DFT results

Zn4SSe2Te (I-42m) | BEEF-vdW | ΘD (elastic): 265.5 K
ordered Ba0.5Sr0.5Bi5 (C2/m), applied [010]–[100] shear of +4.5% | r2SCAN meta-GGA (remark: doubtful: it relaxed to a cell whose proportions differ from the given one's by over 8%) | DOS within ~0.4 eV of EF: 0.425 states/eV per atom | E_strained − E_unstrained: 2.471 meV per atom | σ_shear: 0.501 GPa
BaSrCd4N4 (C2/m) | r2SCAN meta-GGA | maximum zone-centre phonon frequency ω_max of the modelled cell: 457.7 cm-1 | formation energy referenced to the P-3m1 phases of SrCd2N2 and BaCd2N2: 11.22 meV per atom
SiC (Imm2), ε_biax = -0.8% in the (100) plane | r2SCAN meta-GGA | computed direct gap Eg,dir: 2.053 eV; vs lab value: unstrained SiC (3C, F-43m): smallest direct gap 6.0 eV (298 K)
LiO (P42/mnm), at 6 GPa | RS-DDH | computed direct gap Eg,dir: 8.036 eV; vs lab value: LiO (P63/mmc) at ambient pressure: optical gap 3.0 eV (powder, 295 K, UV/Vis diffuse reflectance)
Co5Ta (Cmmm), constrained to the TaRh5 lattice | WC | DOS within ~0.2 eV of EF: 1.265 states/eV per atom | near-EF spin polarization: -67.97 % | maximum site-projected spin moment: 1.630 μB
ordered ZnS0.75Te0.25 (R3m), [0001] axis strained by -4.5%, remaining dimensions unchanged | PET-OMAD-S (machine-learned potential) | E_strained − E_unstrained: 17.72 meV per atom | uniaxial tensile stress (negative in compression): -6.105 GPa
SnGe5Se5Te (P3m1), at 1.5 GPa | r2SCAN+SOC | atomic volume: 24 Å3/atom